Simulation summary

* tetragonal Zn₂PbGeP₄ (#82): AK13 effective mass of electrons 0.26 m0
* CsCl-type TiCo, biaxial ε∥ = +3%, (110) plane: PET-OMat-S (machine-learned potential) average volume per atom 13.7 Å^3/atom
* trigonal CaAl₂Si₂O₈ (#147): rigid-ion Morse (force field) frequency of the lowest Γ-point optical mode (negative values denote imaginary frequencies) 133.7 1/cm
* CdAu2Sn (Fm-3m): r²SCAN crystal density 12.69 g/cc, avg. NN distance rNN 2.983 Å, length of lattice vector a 6.890 Å, mean distance d_avg of the 8 nearest atoms from the Cd site 2.983 Å
* monoclinic Zn₂HgPI₃ (#6): LDA average volume per atom 30.8 Å^3/atom
* 2H-CrS₂, +5.4% shear, axes [112̄0] and [0001]: r2SCAN+D3(BJ) (remark: without LO-TO splitting) highest Γ-point phonon frequency 523 1/cm
* hexagonal Na₃Sr₃AsSb₂ (#189), P = 4.5 GPa: r²SCAN ΔV/V -10.30 %
* rhombohedral Ti₂Pd₂GeSi (#160): HSE06 formation energy per atom -0.76 eV per atom
* cubic sodium lithium hydride (Na₃LiH₄) (#221): LDA formation energy per atom -0.32 eV per atom
* cubic barium aluminum bismuth oxide (Ba₂AlBiO₆) (#225): MACE-MPA-0 (machine-learned potential) incompressibility 122 GPa
* trigonal molybdenum ruthenium iridium oxide (MoRuIrO₆) (#156), biaxial ε∥ = +1%, (0001) plane: HSE12s average volume per atom 9.5 Å^3/atom
* Pt (Fm-3m): GGA-PBEsol DOS within ~0.4 eV of EF 1.511 states/eV per atom, directionally averaged bare plasma frequency 8.881 eV, ρ0λ averaged over transport directions 3.457 10⁻¹⁶ Ω m²; vs observed: plasma energy 5.15 eV (fcc, optical)
* monoclinic calcium magnesium selenide (CaMg₅Se₆) (#8): MACE-MPA-0 (machine-learned potential) incompressibility 46 GPa
* monoclinic ZrSe₂Cl₂ (#12): vdW-DF3-opt1 formation energy per atom -1.47 eV per atom
* hexagonal SbCu (#194): MS2 formation energy per atom -0.03 eV per atom
* tetragonal SrCuPF (#129): PET-MAD-S 1.6 (machine-learned potential) frequency of the lowest Γ-point optical mode (negative values denote imaginary frequencies) 87.29 1/cm
* tetragonal indium gallium aluminum arsenide (In₂Ga₂AlAs₅) (#119): r²SCAN frequency of the lowest Γ-point optical mode (negative values denote imaginary frequencies) 49.51 1/cm
* trigonal strontium osmium ruthenium oxide (SrOsRuO₆) (#149): LAK computed E_gap 0.00 eV
* monoclinic Ga₃BAsSb₂P (#6): r2SCAN+SOC average volume per atom 22.2 Å^3/atom
* Ti2NbPt (Fm-3m): HSE06 frequency of the lowest Γ-point optical mode (negative values denote imaginary frequencies) 166.8 1/cm
* cubic CsRbKIrBr₆ (#216): PET-OMAD-S (machine-learned potential) average volume per atom 33.7 Å^3/atom
* monoclinic ZnHg₄SSeTe₃ (#8): MACE-MPA-0 (machine-learned potential) incompressibility 36 GPa
* tetragonal zinc mercury telluride (ZnHgTe₂) (#115): r²SCAN (remark: without LO-TO splitting) highest Γ-point phonon frequency 166 1/cm
* monoclinic Na₄H₂ClBr (#10), P = 6 GPa: HSE06 length of lattice vector a 6.200 Å, unit-cell edge length b 3.604 Å, c-axis length 6.234 Å, crystal density 2.648 g/cc, avg. NN distance rNN 2.461 Å, mean distance d_avg of the 6 nearest atoms from the Na site 2.550 Å
* tetragonal magnesium gold zinc selenide (MgAuZn₂Se₄) (#121), biaxial ε∥ = -1.2%, (001) plane: LDA DOS within ~0.2 eV of EF 0.553 states/eV per atom
* orthorhombic intermetallic LaCuPt₂Zn₂ (#66): SevenNet-0 (machine-learned potential) formation energy per atom -0.69 eV per atom
* triclinic AlGaNP (#1), under uniaxial strain of +1.5% in the [100] direction: GGA-PBEsol average volume per atom 15.3 Å^3/atom
* orthorhombic In₃AlNSb₃ (#38): HISS DOS within ~0.2 eV of EF 0.106 states/eV per atom
* orthorhombic intermetallic AlTaW₄ (#65): MS-B86bl average volume per atom 16.0 Å^3/atom
* trigonal strontium aluminum carbide (SrAl₂C₂) (#164), under biaxial strain of +1% in the (0001) plane, other dimensions fixed: TASK computed E_gap 1.09 eV
* tetragonal Al₃P₂As (#119): HSE06 frequency of the lowest Γ-point optical mode (negative values denote imaginary frequencies) 113.5 1/cm
* cubic potassium sodium rhodium fluoride (K₂NaRhF₆) (#225): PET-OMAD-S (machine-learned potential) average volume per atom 14.6 Å^3/atom; vs observed: volume 14.62 Å³/atom (diffraction)